{"formula": "AlGa", "sg": "P-6m2", "xc": "r2SCAN", "mean density of states in a window of roughly ±0.2 eV centred on EF [states/eV per atom]": 0.391}
{"formula": "GeRh4TiZn2", "sg": "P4/mmm, No. 123", "xc": "HSE06", "calculated Eg [eV]": 0.0}
{"formula": "Ba2BrClO2Zn", "sg": "I4mm, No. 107", "xc": "HSE06+BSE", "ground-state direct-exciton binding energy [eV]": 0.613, "energy of the first bright exciton [eV]": 3.610, "real part of the complex refractive index at 589 nm with excitonic effects": 2.044}
{"formula": "GeLi2Se3", "sg": "Cc, No. 9", "xc": "PBEsol", "remark": "doubtful", "electron effective mass [m_0]": 0.35}
{"formula": "Mo2P3", "sg": "P-6m2, No. 187", "case": "(0001) biaxial strain, ε = +2.25%", "xc": "PET-MAD-S 1.6 (machine-learned potential)", "lowest optical-branch frequency at the BZ center (negative for an imaginary mode) [cm⁻¹]": 146.6}
{"formula": "scheelite LuNbO4", "case": "(001) biaxial strain, ε = -0.5%", "xc": "PBEsol", "lowest optical-branch frequency at the BZ center (negative for an imaginary mode) [cm⁻¹]": 97.13, "⟨ε∞⟩": 5.055, "polarization-averaged long-wavelength refractive index": 2.248, "double refraction (ne − no)": -0.073}
{"formula": "chalcopyrite BCuS2", "case": "[001] axis strained uniaxially by +3%", "experiment": "unstrained BCuS2 (I-42d): band gap = 3.61 eV (powder, UV-Vis diffuse reflectance)", "xc": "PBEsol+D3", "calculated Eg [eV]": 1.9}
{"formula": "ordered In0.4Al0.6P0.4As0.6", "sg": "R3m, No. 160", "xc": "LDA", "hole effective mass (harmonic mean over directions) [m_0]": 0.225}
{"formula": "vacancy-ordered double perovskite Br6Cs2Zr", "xc": "r2SCAN", "remark": "doubtful", "hole effective mass (harmonic mean over directions) [m_0]": 1.389}
{"formula": "BaZn2GeAl", "sg": "I4mm", "case": "on the lattice of BaZn2GeSi", "xc": "HSE06", "mean density of states in a window of roughly ±0.2 eV centred on EF [states/eV per atom]": 0.289}
{"formula": "CsKSbH", "sg": "P3m1", "xc": "B1WC", "calculated Eg [eV]": 1.9}
{"formula": "K3NaS4Ti", "sg": "P-43m, No. 215", "xc": "PET-MAD-S 1.6 (machine-learned potential)", "remark": "without LO-TO splitting", "highest-frequency Γ mode without LO–TO splitting [cm⁻¹]": 365}
{"formula": "ORa4S3", "sg": "C2/m, No. 12", "xc": "HISS", "hole effective mass (harmonic mean over directions) [m_0]": 0.548, "enthalpy of mixing ΔH_mix from the P63/mmc end members RaO and RaS [meV atom⁻¹]": 93.33}
{"formula": "Mo2TaW3", "sg": "P4/mmm, No. 123", "case": "in the unit cell of TaNb2W3", "xc": "vdW-DF2", "mean density of states in a window of roughly ±0.2 eV centred on EF [states/eV per atom]": 0.502}
{"formula": "InNb3", "sg": "Pm-3n, No. 223", "case": "(110) biaxial strain, ε = +0.5%", "experiment": "unstrained InNb3 (Pm-3n): volume = 18.64 Å³/atom (diffraction)", "xc": "PBEsol", "average volume per atom [Å3/atom]": 18}
{"formula": "AlC4MoTi6", "sg": "P-6m2, No. 187", "xc": "PET-MAD-S 1.6 (machine-learned potential)", "E_f [eV per atom]": -0.8}
{"formula": "AgBaSi6", "sg": "P4/mmm, No. 123", "case": "in the unit cell of BaAgGa6", "xc": "r2SCAN", "remark": "doubtful", "mean density of states in a window of roughly ±0.2 eV centred on EF [states/eV per atom]": 0.427}
{"formula": "Mg2ZnCd3Se3Te3", "sg": "Cm", "xc": "PET-MAD-S 1.6 (machine-learned potential)", "lowest optical-branch frequency at the BZ center (negative for an imaginary mode) [cm⁻¹]": 42.61}
{"formula": "ordered Ga0.4Al0.6P0.4Sb0.6", "sg": "R3m, No. 160", "case": "3 GPa", "xc": "PET-OMAD-S (machine-learned potential)", "remark": "without LO-TO splitting", "highest-frequency Γ mode without LO–TO splitting [cm⁻¹]": 391}
{"formula": "GeN2OSi", "sg": "P1, No. 1", "xc": "LMBJ", "calculated Eg [eV]": 5.2}
{"formula": "VP2", "sg": "C2/m", "xc": "PBEsol", "average volume per atom [Å3/atom]": 13}
{"formula": "MoPd2", "sg": "Immm, No. 71", "case": "in the unit cell of TiPd2", "xc": "HISS", "calculated Eg [eV]": 0.0}
{"formula": "AlGa4In2N7", "sg": "Imm2, No. 44", "xc": "r2SCAN", "remark": "without LO-TO splitting", "highest-frequency Γ mode without LO–TO splitting [cm⁻¹]": 746}
{"formula": "antiperovskite CInTi3", "xc": "PET-OMAD-S (machine-learned potential)", "VRH Poisson's ratio": 0.272, "polycrystalline longitudinal elastic wave velocity vl [km/s]": 6.447, "shear sound speed (polycrystalline) [km/s]": 3.610, "ΘD (elastic) [K]": 487.2}
{"formula": "MoZr4", "sg": "C2/m, No. 12", "case": "in the unit cell of Ta4Mo", "xc": "r2SCAN", "electron-phonon coupling strength λ": 1.508, "mean free path of electrons at 300 K [nm]": 1.712}
{"formula": "tetragonal PtS", "case": "(110) biaxial strain, ε = -0.8%", "experiment": "unstrained PtS (P42/mmc): volume = 18.36 Å³/atom (diffraction)", "xc": "HSE06", "average volume per atom [Å3/atom]": 19}
{"formula": "HfVAl2", "sg": "P4/mmm", "xc": "MACE-MPA-0 (machine-learned potential)", "lowest optical-branch frequency at the BZ center (negative for an imaginary mode) [cm⁻¹]": 129.8}
{"formula": "Br5CrLi2O", "sg": "Cm, No. 8", "xc": "PBEsol", "ΘD (elastic) [K]": 138.4}
{"formula": "CaCd2Cs2Se4", "sg": "C2/m, No. 12", "xc": "PBEsol", "E_f [eV per atom]": -1.2}
{"formula": "ordered Ge0.25Si0.75C", "sg": "P-4m2, No. 115", "case": "[001] axis strained uniaxially by +3%", "xc": "PET-OMat-S (machine-learned potential)", "E(ε) − E(0) [meV atom⁻¹]": 9.273, "longitudinal stress in uniaxial tension (+) or compression (−) [GPa]": 9.288}
{"formula": "GeNaSb", "sg": "P63mc, No. 186", "xc": "PET-OMat-S (machine-learned potential)", "average volume per atom [Å3/atom]": 29}
{"formula": "Ga3In2N4Sb", "sg": "R3m, No. 160", "xc": "LDA", "mean density of states in a window of roughly ±0.2 eV centred on EF [states/eV per atom]": 0.120}